| Crystal | Symmetry | Functional | Remark | ΔH_f [eV per atom] | measured |
|---|---|---|---|---|---|
| rhombohedral zinc indate (ZnIn2O4) | R3m, #160 | rVV10 | - | -1.60 | - |
| Cd2HgZnTe2SeS | Pmm2 | r2SCAN+D3(BJ)+SOC | - | -0.53 | - |
| monoclinic SSe7Sn3W | Pm, #6 | r2SCAN+rVV10 | - | -0.34 | - |
| monoclinic AcLuNa2S4 | P2/m, #10 | MACE-MPA-0+D3(BJ) (machine-learned potential) | - | -1.89 | - |
| TiMoN | P31m | hybrid DFT (HSE06) | doubtful: it includes the strain energy of another functional's geometry | -0.97 | - |
| hexagonal Cd5Mg | P-62m, #189 | SevenNet-l3i5 (machine-learned potential) | - | -0.04 | - |
| monoclinic AgPd4Pt4Zn | C2/m, #12 | r2SCAN+SOC | doubtful: it includes the strain energy of another functional's geometry | -0.12 | - |
| cubic AgPtSbZn | F-43m, #216 | RPA@r2SCAN | - | 0.02 | - |
| tetragonal GaSrY | I4/mmm, #139 | PET-OMAD-S (machine-learned potential) | - | -0.34 | - |
| TiGeO4 | P21212 | DFT (r2SCAN) | - | -2.53 | - |
| hollandite titanium dioxide | I4/m, #87 | DFT (r2SCAN) | - | -3.27 | TiO2 (tetragonal (β)): formation enthalpy = -938 kJ/mol (298 K) |
| Pb3BeN2O | P4/mmm | DFT (PBEsol) | - | -0.04 | - |
| YZn2 | P-62m | hybrid DFT (HSE06) | - | -0.39 | YZn2 (Imma): formation enthalpy = -143.8 kJ/mol, or -0.4968 eV/atom (powder, 298 K, zinc vapour pressure by dew point) |
| tetragonal BiCuOPd | P4/nmm, #129 | MACE-MPA-0 (machine-learned potential) | - | -0.38 | - |
| Sr2Ag2AsPO8 | Amm2 | WC | - | -1.95 | - |
| PtNiGeSi | Pmm2 | DFT (r2SCAN) | - | -0.31 | - |